DFT results

r²SCAN+rVV10 gives NiAuIn$_2$ (P$\bar{3}$m1, no. 164) a B$_0$ of 104 GPa. r²SCAN+rVV10 predicts that BaMg4Si3 (P4/mmm) has a B$_0$ of 56 GPa. r²SCAN+rVV10 predicts that Sr$_3$PtBi$_2$ (Pnma, no. 62) has a B$_0$ of 39 GPa. r²SCAN+rVV10 predicts that Ta4Pd3Te16 (C2/m) has a B$_0$ of 36 GPa. r2SCAN gives Hf$_2$Ti$_3$C$_4$ (C2/m, no. 12) a B$_0$ of 203 GPa. r2SCAN gives Hf$_{14}$ZrOsO$_{32}$ (P1, no. 1) a B$_0$ of 218 GPa. r2SCAN predicts that Zr$_8$C$_4$O$_3$ (C2/m, no. 12) has a B$_0$ of 201 GPa. r2SCAN predicts that Nd3Mg4Ga4 (Immm) has a B$_0$ of 59 GPa. r²SCAN+rVV10 gives ordered Hf$_{0.2}$Ti$_{0.8}$Te$_2$ (C2/m, no. 12) a B$_0$ of 30 GPa. r²SCAN+rVV10 gives CdC$_6$O$_4$N$_{10}$H$_8$ (C2/c, no. 15) a B$_0$ of 22 GPa. r²SCAN+U gives CaMn(CO$_3$)$_2$ (R$\bar{3}$, no. 148) a B$_0$ of 96 GPa. r²SCAN+rVV10 gives BiInS$_3$ (P2$_1$/m, no. 11) a B$_0$ of 41 GPa. As measured, CuAl2 (I4/mcm) has a bulk modulus of 117 GPa (powder, equation of state fit). r2SCAN predicts that C16 CuAl$_2$ has a B$_0$ of 114 GPa. r2SCAN predicts that Mn2P5O16 (P2/c) has a B$_0$ of 50 GPa. r²SCAN+rVV10 predicts that ordered Ge$_{0.5}$Si$_{0.5}$S$_2$ (I$\bar{4}$, no. 82) has a B$_0$ of 30 GPa. r2SCAN gives Co$_2$Ga$_2$Ge (P$\bar{3}$m1, no. 164) a B$_0$ of 164 GPa.